DFT results

[mBJ] GaInO₃ (P6₃/mmc, #194): theoretical band-gap energy = 3.45 eV [measured: GaInO3 (β-Ga2O3 type, C2/m): band gap = 3.3 eV (approximate)]
[HSE06@PBE] ordered Sn₀.₅Si₀.₅O₂ (Cmmm, #65), biaxial ε_∥ = -0.75%, (001) plane: theoretical band-gap energy = 3.79 eV
[r2SCAN+D3(BJ)-ATM] O₄TiW (Imm2, #44), biaxial ε_∥ = +1.2%, (001) plane: theoretical band-gap energy = 0.00 eV
[r²SCAN] ordered CsSnCl₁.₅Br₁.₅ (P4mm, #99): theoretical band-gap energy = 0.93 eV [measured: CsSnCl1.5Br1.5 (alloy, Pm-3m): band gap = 2.26 eV (diffuse reflectance)]
[GGA-PBE] SiO2 (P6222), -2% uniaxial strain along [11-20]: theoretical band-gap energy = 5.53 eV [measured: unstrained SiO2 (phase not stated): band gap = 9.0 eV (300 K)]
[GGA-PBE] ordered W₀.₅Mo₀.₅SSe (P6̄m2, #187), biaxial ε_∥ = -4.5%, (0001) plane: theoretical band-gap energy = 0.75 eV [measured: W0.5Mo0.5SSe (alloy, P63/mmc): optical gap = 1.74 eV (nanostructure, UV-Vis absorbance)]
[GGA-PBEsol] As₂In₆PSb₃ (P3m1, #156): theoretical band-gap energy = 0.00 eV
[LDA (VWN)] O₃PbTi (R3m, #160), keeping the BaTiO₃ lattice: theoretical band-gap energy = 2.35 eV
[r²SCAN] HgLiMgPd (F4̄3m, #216): theoretical band-gap energy = 0.00 eV
[GGA-PBE] TiMoN (I41md), -0.8% biaxial strain in the (001) plane: theoretical band-gap energy = 0.00 eV
[r2SCAN+rVV10] ordered InTe₀.₅S₀.₅ (Fmmm, #69): theoretical band-gap energy = 0.00 eV
[DFT-LDA] MgGe3Cd2O6 (P4mm), at 3 GPa: theoretical band-gap energy = 0.83 eV
[GLLB-SC] CdMg2ZnO4 (Pm), +1.12% shear strain between [010] and [001]: theoretical band-gap energy = 3.56 eV
[GW (G₀W₀@PBE)] Mo₂O₈Zr (P3̄m1, #164): theoretical band-gap energy = 4.94 eV
[HSE] Ba₂O₉SrTi₃ (P4/mmm, #123), uniaxial strain ε = -1% along [001]: theoretical band-gap energy = 3.14 eV
[HSE06@PBE] BiSbSeTe₂, two-dimensional crystal, uniaxial strain of +3% parallel to the shortest primitive vector, no Poisson relaxation: theoretical band-gap energy = 1.00 eV